In the lab, unstrained ZnAl2Se4 (I-4) shows a band gap of 3.52 eV (13 K, optical energy gap). ZnAl2Se4 (P-42m, No. 111) (ε_[110] = +0.75%, uniaxial) was studied in HISS, where its calculated smallest direct gap equals 3.558 eV, its energy relative to the unstrained cell equals 0.397 meV/atom and its uniaxial stress, positive in tension equals 0.712 GPa.

InAlMo2O8 (P-3m1, No. 164) (+1% biaxial (0001) strain at constant perpendicular cell length) was studied in DD-r2SCANH, where its calculated smallest direct gap equals 5.356 eV.

Within HSE06, CdZn4Se4Te (Imm2, No. 44) is found to have a calculated smallest direct gap of 1.626 eV.

SnGe2Si3N8 (R-3m, No. 166) was studied in ωB97X, where its calculated smallest direct gap equals 8.464 eV.